First-principles data

compound & space group & case & theory & remark & highest phonon wavenumber at q = 0 (without LO–TO splitting) [cm^-1] & experimental value \\
\hline
AgTl4AlSe8 & P-42m & at the lattice parameters of AgIn4AlSe8 & r2SCAN & without LO-TO splitting & 359 & - \\
PdAuZn & Cm & under biaxial strain of -2.25% in the (001) plane, other dimensions fixed & PET-OMat-S (machine-learned potential) & without LO-TO splitting & 201 & - \\
RbCu2VS4 & Ama2 & [100]–[010] shear strain: +6.75% & r2SCAN & without LO-TO splitting & 484 & - \\
CdGePBi & I212121 & - & PET-OMat-S+D3(BJ) (machine-learned potential) & without LO-TO splitting & 331 & - \\
AuCu2SbS4 & I-42m & [001] axis strained uniaxially by -1% & PET-MAD-S 1.6 (machine-learned potential) & without LO-TO splitting & 322 & - \\
VTi3C4 & Cmmm & - & GFN1-xTB (tight binding) & without LO-TO splitting & 620 & - \\
AsS2 & C2/m & - & r2SCAN+D3(BJ) & without LO-TO splitting & 489 & - \\
PbSnS2 & R-3m & - & r2SCAN & without LO-TO splitting & 236 & - \\
BeHgZn2S4 & I-42m & - & PET-OMat-S (machine-learned potential) & without LO-TO splitting & 516 & - \\
K2Li2SnSe4 & C2/m & - & SOGGA & without LO-TO splitting & 432 & - \\
YLiO2 & P63/mmc & - & MACE-MPA-0 (machine-learned potential) & without LO-TO splitting & 859 & - \\
RbC2N2Br & C2/m & at the lattice parameters of KC2N2Br & PBEsol & without LO-TO splitting & 2155 & - \\
ordered ZnS0.5Te0.5 & P3m1 & - & PET-OMAD-S (machine-learned potential) & without LO-TO splitting & 295 & - \\
Co2HfSi2 & I4/mmm & -2% (110) biaxial strain & r2SCAN & without LO-TO splitting & 568 & - \\
ZnSc2SnN4 & I-4 & - & HSE06 & without LO-TO splitting & 655 & - \\
AgSn2Te3 & Immm & [010] axis strained uniaxially by +2% & PBEsol & without LO-TO splitting & 123 & - \\
RbLiCd3O4 & Cm & - & PBEsol & without LO-TO splitting & 502 & - \\
Mg2PdAl & P63/mmc & - & PBEsol & without LO-TO splitting & 323 & - \\
AgHTe & P21/m & - & r2SCAN & without LO-TO splitting & 1828 & - \\
Ga3NAs2 & P3m1 & - & r2SCAN & without LO-TO splitting & 580 & - \\
Cd4SSe3 & Pmmm & on the lattice of Sn4SSe3 & PBEsol & without LO-TO splitting & 148 & - \\
Bi2S3 & R-3c & +1.6% uniaxial strain along [0001] & rev-vdW-DF2 & without LO-TO splitting & 275 & - \\
VWGe & P-62m & - & PBEsol & without LO-TO splitting & 313 & - \\
MnCo2Ge & Fm-3m & under 5 GPa & HISS & doubtful; without LO-TO splitting & 276 & - \\
Zr3Bi2 & R-3m & at the lattice parameters of Ti3Bi2 & PBEsol & without LO-TO splitting & 292 & - \\
Mg2PtO4 & Pbam & - & PBEsol & without LO-TO splitting & 631 & - \\
CdPbF6 & R-3 & - & HSE06 & doubtful: it relaxed to a cell whose proportions differ from the given one's by over 8%; without LO-TO splitting & 572 & - \\
zinc oxide (ZnO) & P3m1 & +2.4% (0001) biaxial strain & r2SCAN & without LO-TO splitting & 540 & ZnO (P63mc): highest zone-centre phonon = 552 cm⁻¹ (the silent B1 mode, at 10 K, by inelastic neutron scattering, on a single crystal) \\
ScCd3AlO6 & R3m & at the lattice parameters of ScZn3AlO6 & PBEsol & without LO-TO splitting & 910 & - \\
Hg4SnSe3Te2 & R3m & - & PBEsol & without LO-TO splitting & 152 & - \\
BiScSeTe2 & R-3m & - & rVV10 & without LO-TO splitting & 224 & - \\
ordered BaSi0.5Ge0.5O3 & Fm-3m & - & rigid-ion Morse (force field) & without LO-TO splitting & 782 & - \\